Benchmark for Cs2NaAlF6 (R-3m)

### Volume
| source | value | notes |
|---|---|---|
| PBE | 17.36 Å³/atom | calculated |
| experiment | 16.42 Å³/atom | diffraction |
| experiment | 16.46 Å³/atom | diffraction |